At the optB88-vdW level, CTGS (Ca3Ga3TaSi2O14) shows a lattice constant a of 8.146 Å and a lattice constant c of 5.004 Å. Experimentally, it has a = 8.108, c = 4.985 Å (293 K, diffraction).